1. Sr2Cu2O5 (space group Pbam), -1% uniaxial strain along [001]: DFT-HSE06 (remark: doubtful) calculated smallest valence-to-conduction band gap at the same k-point 0.853 eV
2. W4V2C3N3 (space group P3m1, #156): DFT-HSE06 average volume per atom 9.7 Å³/atom
3. NaAlSiSe4 (space group I-4): DSH+SOC calculated smallest valence-to-conduction band gap at the same k-point 4.474 eV
4. Nb3CAs (space group Cmcm, #63): DFT-PBEsol average volume per atom 14.5 Å³/atom
5. Fe2Co5 (space group C2/m, #12): DFT-PBEsol D_calc 9.068 g/cc, average nearest-neighbor distance 2.448 Å, unit-cell edge length a 7.821 Å, b-axis lattice constant 3.477 Å, unit-cell edge length c 5.527 Å, interaxial angle β in the conventional cell 98.05 deg
6. Bi3Ag7 (space group C2/m, #12): vdW-DF2 near-Fermi-level density of states (DOS, window half-width ≈ 0.2 eV) 0.355 states/eV per atom
7. TlMnF3 (space group Pm-3m), +1% uniaxial strain along [001]: LDA+U (remark: doubtful) harmonic average of the effective mass of holes over crystal directions 3.330 m_0
8. CuAlPt2W2 (space group P2_1/m, #11), biaxially strained by -3% in the (001) plane: BLYP near-Fermi-level density of states (DOS, window half-width ≈ 0.4 eV) 0.468 states/eV per atom
9. Cd3Zn5S6Te2 (space group P3m1): SevenNet-0+D3(BJ) (machine-learned potential) average volume per atom 23.6 Å³/atom
10. LiCoLa2C (space group P4/mmm, #123): PBEsol+DMFT largest persistent d-electron local moment in the paramagnet 0.158 Bohr magnetons, largest equal-time local magnetic moment of any d shell 1.516 Bohr magnetons, m*/m_band 1.137
11. HfIrSi (space group P-62m), on the lattice of TiIrSi: DFT-PBEsol near-Fermi-level density of states (DOS, window half-width ≈ 0.2 eV) 0.459 states/eV per atom
12. WYO4 (space group Cmmm, #65): DFT-r2SCAN ΘD (elastic) 464.7 K
13. rhodium (space group R-3m, #166): DFT-r2SCAN unit-cell edge length a 2.694 Å, unit-cell edge length c 19.77 Å, D_calc 12.38 g/cc, average nearest-neighbor distance 2.681 Å; vs measured: Rh (Fm-3m): density 12.44 g/cm³ (at STP)
14. TaBiCa2O6 (space group Amm2, #38): DFT-PBEsol harmonic average of the effective mass of holes over crystal directions 1.569 m_0
15. TiTa2VS8 (space group P2/m): rVV10 near-Fermi-level density of states (DOS, window half-width ≈ 0.4 eV) 0.519 states/eV per atom, spin polarization ratio near the Fermi energy 25.54 %, Voigt–Reuss–Hill shear modulus 30.25 GPa, Hill-averaged Young's modulus 73.57 GPa, highest spin moment of any atom 1.306 Bohr magnetons, ν (Hill average) 0.216
16. carbon disulfide (space group Pa-3, #205), at a pressure of 2 GPa: PET-OMat-S+D3(BJ) (machine-learned potential) ΔH relative to P42/mnm -7.33 meV/atom
17. zircon-type scandium vanadate, uniaxial strain ∥ [001]: -2.4%: DFT-r2SCAN calculated smallest valence-to-conduction band gap at the same k-point 3.080 eV; vs measured: unstrained ScVO4 (I41/amd): optical gap 3.49 eV (77 K, lowest band of the luminescence excitation spectrum)
18. calcium hexafluorosilicate (space group R-3, #148), uniaxial strain ∥ [0001]: +1%: DFT-HSE06 (remark: doubtful: the pseudopotential, basis or grid may have caused an error) unit-cell edge length a 5.477 Å, D_calc 2.527 g/cc; vs measured: unstrained CaSiF6 (R-3): a = 5.35, c = 13.583 Å (laboratory powder X-ray diffraction); unstrained CaSiF6 (phase not stated): density 2.662 g/cm³ (290.7 K)
19. Ni3Co2 (space group Cmmm): DFT-PBEsol (remark: without LO-TO splitting) top zone-centre optical mode 341 cm-1
20. Ge3Hg3Se5Te (space group C2/m): DFT-HSE06 (remark: doubtful: it includes the strain energy of another functional's geometry) enthalpy of formation -0.09 eV per atom
21. Nb5Se4 (space group I4/m), +3% biaxial strain in the (110) plane, other dimensions held: DFT-HSE06 near-Fermi-level density of states (DOS, window half-width ≈ 0.2 eV) 0.414 states/eV per atom
22. Au8Fe3 (space group C2/m, #12), alternating spin-up and spin-down (010) planes: DFT-PBEsol net spin moment 0.00 μB per atom
23. 1T-platinum diselenide (space group P-3m1, #164), biaxially strained by +2.25% in the (0001) plane: r2SCAN+D3(BJ) lowest ω_opt(Γ) (< 0 if imaginary) 168.4 cm-1
24. TiAl3-type InPd3 (space group I4/mmm, #139), [100], [001] shear strain component = +2.4%: PET-OMat-S (machine-learned potential) total energy per atom referenced to zero strain 2.196 meV/atom, shear stress τ 1.770 GPa
25. Sc4Ba3O9 (space group R-3, #148), biaxially strained by -1% in the (0001) plane: HSE06+BSE refractive index n at 589 nm with electron-hole interaction 2.173
26. Al4CO4 (space group Cmc21), +1% uniaxial strain along [001]: DFT-r2SCAN first-shell C bond distance (max.) 1.957 Å, mean lateral strain ε_lat -0.290 %
27. HgBr (space group I4/mmm): r2SCAN+rVV10 conduction-band effective mass 0.35 m_0
28. cadmium tin nitride (space group I4_1/amd, #141): DFT-PBEsol bulk modulus 152 GPa
29. AlGa4N2As3 (space group R3m, #160): r2SCAN+D4 enthalpy of formation -0.32 eV per atom
30. WCr6Si (space group Pm-3, #200): DFT-HSE06 lowest ω_opt(Γ) (< 0 if imaginary) 153.6 cm-1
31. InNi4BaO7 (space group F-43m, #216), AFM ↑↑↓↓: DFT-HSE06 net spin moment 0.00 μB per atom
32. NbLu2KO6 (space group P2_1/c, #14): DFT-r2SCAN (remark: doubtful: it includes the strain energy of another functional's geometry) enthalpy of formation -3.19 eV per atom